First-principles data

Crystal	Symmetry	Case	Theory	Volume [Å³ per atom]	experiment
tetragonal UFe2As2	I4/mmm	spin polarisation off	r2SCAN meta-GGA	15.0	-
maldonite (Au2Bi)	-	-	DFT (PBEsol)	20.9	volume 20.87 Å³/atom (diffraction)
Cu3Au-type TiIr3	-	-	DFT (PBE)	14.5	volume 14.36 Å³/atom (diffraction)
hexagonal Hf2ZrB6	P6/mmm	-	r2SCAN meta-GGA	10.0	-
hexagonal MgPt2Si	P63/mmc	-	r2SCAN meta-GGA	15.9	-
tetragonal LaRuSi3	I4mm	-	r2SCAN meta-GGA	18.1	-
rhombohedral Cs2Ni3Sn5	R-3m	-	DFT (PBE)	35.9	-
tetragonal Tl2AlF5	P4/mmm	-	r2SCAN+rVV10	17.7	Tl2AlF5 (Cmcm): volume 19.32 Å³/atom (diffraction)
corundum-type Mg4Ta2O9	P-3c1	-	r2SCAN meta-GGA	10.8	volume 10.82 Å³/atom (diffraction)
PaSbO4	C2/c	-	r2SCAN meta-GGA	16.4	-
Sr2Mg(BO3)2	C2/m	-	r2SCAN meta-GGA	11.3	volume 11.35 Å³/atom (113 K, diffraction)
trigonal Ti2Hg2N	P-3m1	-	r2SCAN meta-GGA	15.6	-
orthorhombic Y3Cu4Ge4	Immm	-	r2SCAN meta-GGA	17.5	-
rhombohedral Tl2Mo9S11	R-3c	-	r2SCAN meta-GGA	20.5	Tl2Mo9S11 (R-3): volume 20.09 Å³/atom (diffraction)
tetragonal Ba2BiInO6	I4/mmm	-	r2SCAN meta-GGA	15.2	-
γ-iron disilicide	-	-	DFT (PBE)	13.0	FeSi2 (P4/mmm): volume 12.47 Å³/atom (diffraction)